Calculated properties

[PBEsol] MgRh2PdB in P4/mmm: volume = 13.6 Å³/atom
[r²SCAN] orthorhombic molybdenum trisulfide in Imma, biaxial ε_∥ = -1%, (001) plane: volume = 19.2 Å³/atom
[OFR2] orthorhombic barium trisulfide in Aea2, +1.2% uniaxial strain parallel to [010]: volume = 27.3 Å³/atom [experiment: unstrained BaS3 (P21212): volume = 24.16 Å³/atom (diffraction)]
[vdW-DF-cx] tetragonal Ru2GaAl in P4/mmm: volume = 13.4 Å³/atom
[SevenNet-0 (machine-learned potential)] orthorhombic Al5N3O3 in Pmm2: volume = 11.7 Å³/atom
[GAM] tetragonal LiAgIn2S4 in I-4: volume = 25.1 Å³/atom
[HSE06] tetragonal Zn2SnPbSb4 in I-4: volume = 32.4 Å³/atom
[HISS] Nb2GaC MAX phase in P63/mmc, +0.75% biaxial strain in the (0001) plane: volume = 14.3 Å³/atom
[PBEsol] monoclinic Sn2TaNbO7 in Cm: volume = 13.8 Å³/atom
[Tersoff (force field)] orthorhombic SiGe in Pmma, biaxial ε_∥ = +4.5%, (010) plane: volume = 22.7 Å³/atom
[r²SCAN] tetragonal VTaMoRu in P4mm: volume = 15.1 Å³/atom
[rVV10] monoclinic SnSTe in C2/m: volume = 29.3 Å³/atom
[PBEsol] monoclinic K3NaH2O2Cl2 in Pm: volume = 19.4 Å³/atom
[TM] AlB2-type zirconium diboride in P6/mmm: volume = 10.1 Å³/atom [experiment: volume = 10.18 Å³/atom (diffraction)]
[optB86b-vdW] orthorhombic Mo4Rh3Pt in Cmm2: volume = 14.6 Å³/atom
[PBEsol] trigonal In3Al2GaSb6 in P31m, biaxial ε_∥ = +0.75%, (0001) plane: volume = 32.0 Å³/atom